Task: estimate the r2SCAN result for Ti2WAl5 (Pmm2) (+2% biaxial strain in the (001) plane).
Answer: density of states within about 0.2 eV of the Fermi level 0.507 states/eV per atom

Task: estimate the LDA result for FeCrB7C (Pm).
Answer: density of states within about 0.2 eV of the Fermi level 0.382 states/eV per atom

Task: estimate the r2SCAN+D4 result for Bi3Sb (Cm) (remark: doubtful).
Answer: density of states within about 0.2 eV of the Fermi level 0.062 states/eV per atom

Q: What does r2SCAN+rVV10 give for GaBBi2 (P3m1)?
A: The density of states within about 0.2 eV of the Fermi level is 0.201 states/eV per atom and the mean Fermi velocity is 4.273 10⁵ m/s.

Task: estimate the PBE result for A15 Mo3Pt (ε_biax = +2% in the (111) plane) (remark: doubtful: the average over energy may be far from the value at the Fermi level itself, and can even change the other way).
Answer: density of states within about 0.2 eV of the Fermi level 1.064 states/eV per atom

Q: What does LDA give for MnO2 (I4_1/amd) (remark: not the ground state; doubtful)?
A: The density of states within about 0.2 eV of the Fermi level is 0.335 states/eV per atom and the spin polarisation near the Fermi level is 36.24 %.

Task: estimate the PBE+D3 result for CdGeO2Br2 (Pmm2) (remark: doubtful).
Answer: density of states within about 0.2 eV of the Fermi level 0.043 states/eV per atom

Q: What does PBE give for ScTiO3 (R-3c)?
A: The density of states within about 0.2 eV of the Fermi level is 0.439 states/eV per atom, the spin polarisation near the Fermi level is 87.84 % and the largest spin moment on one atom is 0.748 μB.

Q: What does PBE give for CaF2-type NiSi2 (ε_biax = -1.5% in the (001) plane)?
A: The density of states within about 0.2 eV of the Fermi level is 0.299 states/eV per atom, the mean Fermi velocity is 6.772 10⁵ m/s, the energy relative to the unstrained cell is 2.417 meV/atom and the mean in-plane stress, positive in tension is -2.077 GPa.

Task: estimate the LDA result for Nb2W2Mo (I4/mmm) (ε_biax = +1.5% in the (001) plane).
Answer: density of states within about 0.2 eV of the Fermi level 0.548 states/eV per atom, energy relative to the unstrained cell 10.92 meV/atom and mean in-plane stress, positive in tension 7.362 GPa

Task: estimate the PBE result for beta-Sn (I4_1/amd).
Answer: density of states within about 0.2 eV of the Fermi level 0.505 states/eV per atom, mean Fermi velocity 12.30 10⁵ m/s, Drude plasma energy (mean over directions) 8.893 eV, Drude plasma energy (in the basal plane) 9.223 eV, Drude plasma energy (along c) 8.195 eV and resistivity times mean free path, ρλ (mean over directions) 8.415 10⁻¹⁶ Ω m²

Task: estimate the PBE+D3(BJ) result for VMoS2Se2 (P-6m2).
Answer: density of states within about 0.2 eV of the Fermi level 0.240 states/eV per atom, spin polarisation near the Fermi level -6.80 % and largest spin moment on one atom 0.791 μB

Task: estimate the r2SCAN result for hexagonal NiS.
Answer: density of states within about 0.2 eV of the Fermi level 0.624 states/eV per atom and mean Fermi velocity 3.487 10⁵ m/s

Q: What does LDA give for Hg2TeS (Fmmm)?
A: The density of states within about 0.2 eV of the Fermi level is 0.516 states/eV per atom.

Measurements on Ni0.5Pt0.5 (alloy, Fm-3m) find an ordered moment of 0.28 μB (for Ni, magnetic diffuse neutron scattering).
Task: estimate the r2SCAN result for NiPt (R-3m).
Answer: density of states within about 0.2 eV of the Fermi level 0.635 states/eV per atom, mean Fermi velocity 5.427 10⁵ m/s, spin polarisation near the Fermi level -44.10 % and largest spin moment on one atom 0.974 μB

Task: estimate the r2SCAN result for CdHgSe2 (P4/mmm).
Answer: density of states within about 0.2 eV of the Fermi level 0.298 states/eV per atom and mean Fermi velocity 5.295 10⁵ m/s

Q: What does RPBE give for NiFe2 (Fm-3m)?
A: The density of states within about 0.2 eV of the Fermi level is 1.099 states/eV per atom, the mean Fermi velocity is 2.687 10⁵ m/s, the spin polarisation near the Fermi level is -76.90 %, the shear modulus (Hill average) is 8.89 GPa, the Young's modulus (Hill average) is 26.11 GPa and the elastic constant C11 is 152.6 GPa.

Task: estimate the PBE+D3(BJ) result for VPtTe4 (P2/m) ([001] axis strained uniaxially by -1.5%).
Answer: density of states within about 0.2 eV of the Fermi level 0.610 states/eV per atom, spin polarisation near the Fermi level 47.04 %, largest spin moment on one atom 1.620 μB, energy relative to the unstrained cell 0.984 meV/atom and uniaxial stress, positive in tension -0.689 GPa

Task: estimate the PBEsol result for Ta2Nb4C3 (P-3m1) (+0.75% uniaxial strain along [1-100]) (remark: doubtful).
Answer: density of states within about 0.2 eV of the Fermi level 0.350 states/eV per atom

Q: What does PBE give for bcc Au?
A: The density of states within about 0.2 eV of the Fermi level is 0.293 states/eV per atom and the mean Fermi velocity is 13.72 10⁵ m/s.

Q: What does LDA give for InAlAsSb (P3m1) ([11-20] axis strained uniaxially by -1%) (remark: doubtful)?
A: The density of states within about 0.2 eV of the Fermi level is 0.045 states/eV per atom.

Experiment gives unstrained ZrC (Fm-3m) a shear modulus of 162 GPa, a C11 of 470 GPa (roughly, at room temperature, from phonon dispersion curves), a C12 of 100 GPa (roughly, at room temperature, from phonon dispersion curves) and a C44 of 160 GPa (roughly, at room temperature, from phonon dispersion curves). Experiment gives unstrained ZrC (cubic, NaCl-type, Fm-3m) a Young's modulus of 388 GPa.
Task: estimate the PBE result for ZrC (Fm-3m) (with the lattice vectors of TaC).
Answer: density of states within about 0.2 eV of the Fermi level 0.135 states/eV per atom, shear modulus (Hill average) 224.6 GPa, Young's modulus (Hill average) 566.6 GPa, elastic constant C11 835.6 GPa, elastic constant C12 176.5 GPa and elastic constant C44 172.9 GPa

Q: What does LDA give for Ge2SbAuTe5 (P3m1) (ε_biax = +2% in the (0001) plane)?
A: The density of states within about 0.2 eV of the Fermi level is 0.672 states/eV per atom.

Q: What does PBE give for Fe (Fm-3m) (ε_biax = +0.8% in the (001) plane) (remark: doubtful)?
A: The density of states within about 0.2 eV of the Fermi level is 1.759 states/eV per atom, the mean Fermi velocity is 3.486 10⁵ m/s, the energy relative to the unstrained cell is 1.883 meV/atom and the mean in-plane stress, positive in tension is 3.405 GPa.

Q: What does PBEsol give for InPbO2 (P4/mmm)?
A: The density of states within about 0.2 eV of the Fermi level is 0.310 states/eV per atom and the mean Fermi velocity is 5.024 10⁵ m/s.

Task: estimate the PBE result for Zr2NbN3 (I4/mmm) ([001] axis strained uniaxially by +0.5%).
Answer: density of states within about 0.2 eV of the Fermi level 0.404 states/eV per atom, energy relative to the unstrained cell 0.411 meV/atom and uniaxial stress, positive in tension 2.378 GPa

Task: estimate the LDA result for Ge2SbGaTe5 (P3m1) (ε_biax = -3% in the (0001) plane).
Answer: density of states within about 0.2 eV of the Fermi level 0.358 states/eV per atom, energy relative to the unstrained cell 12.98 meV/atom and mean in-plane stress, positive in tension -2.691 GPa

Task: estimate the WC result for Nb2CAs MAX phase (P6_3/mmc).
Answer: density of states within about 0.2 eV of the Fermi level 0.349 states/eV per atom

Q: What does r2SCAN+D3(BJ) give for TaWSe4 (P-6m2)?
A: The density of states within about 0.2 eV of the Fermi level is 0.393 states/eV per atom.

Q: What does SCAN give for fluorite-type Al2Cu (Fm-3m) (ε_biax = +3% in the (001) plane)?
A: The density of states within about 0.2 eV of the Fermi level is 0.281 states/eV per atom and the mean Fermi velocity is 11.40 10⁵ m/s.

Task: estimate the PBE result for IrNi3GeSi3 (Pm).
Answer: density of states within about 0.2 eV of the Fermi level 0.278 states/eV per atom

Q: What does PBEsol give for fluorite-type LaH2?
A: The density of states within about 0.2 eV of the Fermi level is 0.314 states/eV per atom and the mean Fermi velocity is 5.124 10⁵ m/s.